First-principles data

TiSn3O8 (I-42m) / HSE06 / theoretical bandgap: 3.4 eV
LaScO3 (P3m1), at 1.5 GPa / HSE06 / theoretical bandgap: 5.1 eV [experimental value: LaScO3 (Pnma) at ambient pressure: band gap = 6.0 eV (onset of optical conductivity)]
W3MoGeSi7 (Amm2), +1.5% biaxial strain in the (010) plane / PBE / theoretical bandgap: 0.0 eV
Al8Te2Se5S (P3m1) / HSE06@PBE / theoretical bandgap: 1.3 eV
Cd4GeSiO8 (P3m1) / mBJ / theoretical bandgap: 3.4 eV
CuAl4 (Ccce), at 7.5 GPa / PBE / theoretical bandgap: 0.0 eV
Li4ZrS3O (Cmc2_1), on the lattice of Li4GeS3O / RPBE / theoretical bandgap: 2.5 eV
PbSnO3 (Pm-3m), at 10 GPa / GW (G0W0@PBE) / theoretical bandgap: 3.6 eV [experimental value: PbSnO3 (Fd-3m) at ambient pressure: band gap = 2.8 eV (powder, UV-vis diffuse reflectance)]
ScRuGe (P-62m), -3.6% biaxial strain in the (0001) plane, other dimensions held / LAK / theoretical bandgap: 0.0 eV
WMo3Se8 (Imm2), +1.6% biaxial strain in the (010) plane, other dimensions held / GFN1-xTB (tight binding) / theoretical bandgap: 1.2 eV
Ga2Al2N3P (Cm), +2.4% uniaxial strain along [010] / PBE / theoretical bandgap: 0.0 eV
Ga4Al2P3Sb3 (P-4m2), -2.4% uniaxial strain along [110] / HSE06@PBE / theoretical bandgap: 0.8 eV
SrPd2Ge2 (I4/mmm) / optB88-vdW / theoretical bandgap: 0.0 eV [experimental value: band gap = 0 eV (ThCr2Si2 type, a metal, no gap)]
TiSiO4 (F-43m), on the lattice of SnSiO4 / PBE / theoretical bandgap: 3.5 eV
SbFeO2F2 (C2/c) / HSE03 / theoretical bandgap: 2.0 eV
TaNbN2 (P-6m2), at 3 GPa / WC / theoretical bandgap: 0.0 eV